## RuMo2Si6 (P-3m1), under 3 GPa pressure
MACE-MPA-0 (machine-learned potential) results
volume: 14.6 Å³/atom

## PtSiCSn (P3m1)
r²SCAN results
volume: 16.4 Å³/atom

## CaCdZn2O4 (Amm2)
PET-OMat-S (machine-learned potential) results
volume: 15.5 Å³/atom

## ZrS2 (P4_2/nmc)
PBEsol results
volume: 20.0 Å³/atom

## InGaAlSb3 (P3m1)
PET-MAD-S 1.6+D3(BJ) (machine-learned potential) results
volume: 30.6 Å³/atom

## B1 InN
r²SCAN results
volume: 12.6 Å³/atom
experiment: InN (P63mc): volume = 15.39 Å³/atom (diffraction)

## KNaTaNbO6 (Pmmm), -1.6% (100) biaxial strain
PBEsol results
volume: 12.2 Å³/atom

## BaSrCd4Si4 (Cm), +2% biaxial strain in the (001) plane
PBEsol results
volume: 23.3 Å³/atom

## CoB (Pnma), under 5 GPa pressure
PET-OMat-S (machine-learned potential) results
volume: 7.6 Å³/atom
experiment: CoB (Pnma) at ambient pressure: volume = 7.86 Å³/atom (diffraction)

## CuCoTiO4 (Imma), -1.5% (001) biaxial strain
PBEsol results
volume: 9.7 Å³/atom

## Na4VNi3O8 (R-3m)
PBE+U results
volume: 10.5 Å³/atom

## LiNiAl2 (Fm-3m), under 4 GPa pressure
PBE results
volume: 12.3 Å³/atom

## TiCoNiSi3 (R3m), +2% (0001) biaxial strain
PBE results
volume: 14.2 Å³/atom

## BeSc2P2Se (P-6m2)
PBEsol results
volume: 21.7 Å³/atom

## Ti4Pt3NiGe4 (R3m), +1.5% biaxial strain in the (0001) plane
r²SCAN results
volume: 17.2 Å³/atom

## cinnabar CdTe (P3_121)
PET-MAD-S 1.6 (machine-learned potential) results
volume: 31.4 Å³/atom
experiment: CdTe (F-43m): volume = 34.01 Å³/atom (diffraction)